CaMgZnAl in F-43m; LAK; atomic volume: 21.4 Å3/atom
TiRhAg2 in I4/mmm, at 1.5 GPa; r²SCAN; atomic volume: 15.5 Å3/atom
MgRuSn in Pmmm; r²SCAN; atomic volume: 20.4 Å3/atom
KTlHfF6 in P312; r²SCAN; atomic volume: 19.9 Å3/atom
rock-salt silver monobromide; DFT-LDA; atomic volume: 21.8 Å3/atom; vs measured: volume 24.07 Å³/atom (diffraction)
NaAgGa2Te4 in I-4; GGA-PBEsol; atomic volume: 31.7 Å3/atom
ordered LaZn0.5Cd0.5 in Pmm2; HSE; atomic volume: 29.0 Å3/atom
SrNiAuCd in R3m; r²SCAN; atomic volume: 23.4 Å3/atom
V2CuS4 in Imm2; GGA-PBEsol; atomic volume: 17.5 Å3/atom
ilmenite-type lithium metaniobate; GGA-PBEsol; atomic volume: 11.0 Å3/atom; vs measured: volume 11.26 Å³/atom (diffraction)
In4Se5S in Cm; rVV10; atomic volume: 26.5 Å3/atom
tetragonal zircon bismuth vanadium tetraoxide in I41/amd; r²SCAN; atomic volume: 14.4 Å3/atom; vs measured: volume 14.63 Å³/atom (diffraction)
Lu2Si2O7 (lutetium disilicate) in Fd-3m; vdW-DF2; atomic volume: 10.5 Å3/atom; vs measured: Lu2Si2O7 (C2/m): volume 12.51 Å³/atom (293 K, diffraction)
Al3BP3As in Pmm2; optB86b-vdW; atomic volume: 18.7 Å3/atom
BaSrHfNbO6 in F-43m; SCAN; atomic volume: 13.9 Å3/atom
AlGa2NAs2 in Imm2; PET-MAD-S 1.6 (machine-learned potential); atomic volume: 18.1 Å3/atom
Mg3Pd6AgAu2 in C2/m; r²SCAN; atomic volume: 15.8 Å3/atom
ordered In1.5Al0.5AsBi in Fmm2; GGA-PBEsol; atomic volume: 31.3 Å3/atom
zinc-blende CdSe in F-43m, -3% biaxial strain in the (111) plane; GGA-PBEsol; atomic volume: 27.2 Å3/atom; vs measured: unstrained CdSe (P63mc): volume 28.05 Å³/atom (diffraction)
BeAg2GeTe3Se in P1; DFT-LDA; atomic volume: 25.4 Å3/atom
wurtzite zinc monoselenide in P63mc, +3% uniaxial strain along [1-100]; GGA-PBEsol; atomic volume: 22.6 Å3/atom; vs measured: unstrained ZnSe (P63mc): volume 22.39 Å³/atom (diffraction)
TiGe in P213; GGA-PBEsol; atomic volume: 15.9 Å3/atom
ZnAt2 in P42/nmc; optB86b-vdW; atomic volume: 38.9 Å3/atom
Sc6TaVO2 in Fm-3m; HSE12s; atomic volume: 17.5 Å3/atom
ordered GaSe0.75S1.25 in P1; r²SCAN; atomic volume: 24.1 Å3/atom
Au2CdSnSe4 in I-42m; r2SCAN+D3(BJ); atomic volume: 27.2 Å3/atom
MgFe2O3 in C2/m, at 4.5 GPa; r2SCAN+rVV10 (remark: not the ground state); atomic volume: 9.4 Å3/atom
In2PbI5Cl in P1; r²SCAN; atomic volume: 41.0 Å3/atom
Ru2CuPtO8 in Immm; DFT-LDA; atomic volume: 10.1 Å3/atom
LaAl2Si2 in P-3m1, +1% biaxial strain in the (0001) plane; GGA-PBEsol; atomic volume: 21.5 Å3/atom
YScV2O8 in I-4; r²SCAN; atomic volume: 11.2 Å3/atom
ScIn2N3 in P-3m1, -1.5% biaxial strain in the (0001) plane; PET-OMat-S+D3(BJ) (machine-learned potential); atomic volume: 12.0 Å3/atom